{"compound": "CoMn", "space_group": "R-3m", "system": "(10-10) surface, slab thickness = 3.5 Å", "method": "PBE", "remark": "doubtful: it includes the strain energy of another functional's geometry", "surface energy γ [J m⁻²]": 3.1}
{"compound": "CdZnTe2", "space_group": "P3m1", "system": "(11-20) surface, slab thickness = 11.0 Å", "method": "LDA", "valence band maximum below the vacuum level [eV]": 5.5}
{"compound": "Sc2SeTe2", "system": "free-standing 2D crystal", "method": "PBEsol", "lattice constant a [Å]": 4.004, "mean distance to the closest neighbouring atom [Å]": 2.765, "height difference Δz between the highest and lowest atoms [Å]": 6.654, "average nearest-neighbor distance around Te (CN = 3) [Å]": 2.899}
{"compound": "LiGaS2", "space_group": "I-42d", "method": "SevenNet-0 (machine-learned potential)", "compression modulus [GPa]": 39}
{"compound": "HfCoNiSi2", "space_group": "I-4m2", "system": "(100) surface, slab thickness = 5.6 Å", "method": "PBE", "net magnetization [μB/atom]": 0.1}
{"compound": "In2AlN3", "space_group": "P3m1", "method": "PBE0@PBE", "calculated largest energy gap near the Fermi level [eV]": 1.738, "calculated highest occupied to lowest unoccupied eigenvalue gap [eV]": 1.738}
{"compound": "Y2Sc3N5", "space_group": "C2/m", "method": "vdW-DF-cx", "formation enthalpy [eV/atom]": -2.3}
{"compound": "NaLiTaNbO6", "space_group": "R3", "method": "r2SCAN", "remark": "doubtful: it includes the strain energy of another functional's geometry", "formation enthalpy [eV/atom]": -2.9}
{"compound": "C40 TaSi2", "system": "(0001) surface, slab thickness = 13.1 Å", "method": "SevenNet-l3i5 (machine-learned potential)", "surface energy γ [J m⁻²]": 1.7}
{"compound": "PtCu4", "space_group": "R-3m", "system": "(10-11) surface, slab thickness = 9.1 Å", "method": "PBEsol", "mean distance to the closest neighbouring atom [Å]": 2.470, "slab thickness between the outermost nuclei [Å]": 8.154, "closest atom–atom distance [Å]": 2.414}
{"compound": "Si2SnGeO8", "space_group": "Cmm2", "system": "neutral vacant O site (VO) (next to 1 Ge, 1 Si and 1 Sn), 24-atom simulation cell", "method": "r2SCAN", "mean outward relaxation of the nearest neighbours around the defect [Å]": -0.086, "maximum host-atom displacement [Å]": 0.395}
{"compound": "B2 IrAl", "space_group": "Pm-3m", "system": "(110) surface, 10.5 Å film", "method": "LDA", "mean density of states in a window of roughly ±0.2 eV centred on E_F [states/eV per atom]": 0.350}
{"compound": "Ni3Fe", "space_group": "I4/mmm", "system": "(100) surface, slab thickness = 3.5 Å", "method": "PBEsol", "net magnetization [μB/atom]": 1.3}
{"compound": "hexagonal GaN", "system": "neutral vacant N site (VN), 36-atom simulation cell", "method": "PBE", "remark": "doubtful: the moment doesn't fit the electron count, so bands are partly filled on this k-mesh", "net spin magnetisation per cell [Bohr magnetons]": 0.554, "highest spin magnetic moment among all atomic sites [Bohr magnetons]": 0.038}
{"compound": "Cd5S3Se2", "space_group": "Cm", "system": "(010) surface, slab thickness = 8.5 Å", "method": "PBE", "valence band maximum below the vacuum level [eV]": 5.9}
{"compound": "2H-BaMnO3", "space_group": "P63/mmc", "system": "(11-20) surface, slab thickness = 11.5 Å", "method": "PBE", "remark": "not the ground state", "work function [eV]": 4.4}
{"compound": "CdI2-type SnSe2", "system": "free-standing 2D crystal, thickness of 3 layers", "method": "LDA", "cleaving energy [J m⁻²]": 0.2}
{"compound": "Ti7WC4", "space_group": "R3m", "method": "SCAN", "mean density of states in a window of roughly ±0.4 eV centred on E_F [states/eV per atom]": 0.589}
{"compound": "Ge11Si", "space_group": "P1", "system": "In on the Ge site (InGe) (site 3 of 11), substituted fraction x = 1/22", "method": "GFN1-xTB (tight binding)", "calculated highest occupied to lowest unoccupied eigenvalue gap [eV]": 0.000}
{"compound": "ZnH2O2", "system": "sheet", "method": "r2SCAN", "valence band maximum below the vacuum level [eV]": 4.2}
{"compound": "Al6Se5S", "space_group": "Cm", "system": "neutral native Se interstitial (Se_i), 36 atoms per supercell, pure elements as reference", "method": "r²SCAN+D3(BJ)-ATM", "remark": "doubtful: it includes the strain energy of another functional's geometry", "defect formation energy [eV]": -0.4}
{"compound": "BaPbSn2F8", "space_group": "C2/m", "method": "LDA", "calculated minimum direct band gap [eV]": 3.906}
{"compound": "HfTiGe2Si2", "space_group": "F222", "method": "PBE", "mean density of states in a window of roughly ±0.2 eV centred on E_F [states/eV per atom]": 0.349}
{"compound": "NiCuAl", "space_group": "Cm", "system": "(010) surface, slab thickness = 8.2 Å", "method": "PBE", "surface energy γ [J m⁻²]": 1.7}
{"compound": "CdHgZnTe3", "space_group": "Imm2", "system": "(100) surface, 4.5 Å film", "method": "RPBE", "electron affinity χ [eV]": 3.0}
{"compound": "Ca2NI", "space_group": "R-3m", "system": "(11-20) surface, slab thickness = 5.6 Å", "method": "PBE", "valence band maximum below the vacuum level [eV]": 3.2}
{"compound": "BiSbTe3", "space_group": "Cm", "system": "As substituting for Te (next to 1 Bi and 2 Sb), 5.56% As", "method": "PBE+D3(BJ)", "mean density of states in a window of roughly ±0.4 eV centred on E_F [states/eV per atom]": 0.237}
{"compound": "CsCl-type RuAl", "system": "(110) surface, slab thickness = 10.6 Å", "observed": "bulk RuAl (Pm-3m): band gap = 0 eV (metallic, no gap)", "method": "r²SCAN+D3(BJ)+SOC", "calculated electronic band gap [eV]": 0.0}
{"compound": "alpha-cristobalite SiO2", "space_group": "P41212", "system": "(100) surface, 10.2 Å film", "observed": "SiO2 (amorphous): electron affinity = 0.9 eV (300 K, approximate)", "method": "PBE", "electron affinity χ [eV]": 4.8}
{"compound": "Ba2CuO3", "space_group": "Immm", "method": "PBEsol", "lattice constant a [Å]": 3.762, "cell length b [Å]": 4.089, "lattice parameter c [Å]": 12.92}
{"compound": "ZrN", "space_group": "P63/mmc", "system": "(10-10) surface, slab thickness = 5.5 Å", "method": "PBE", "surface energy γ [J m⁻²]": 1.9}
{"compound": "GeSiO4", "space_group": "P2/c", "method": "PBE", "formation enthalpy [eV/atom]": -2.0}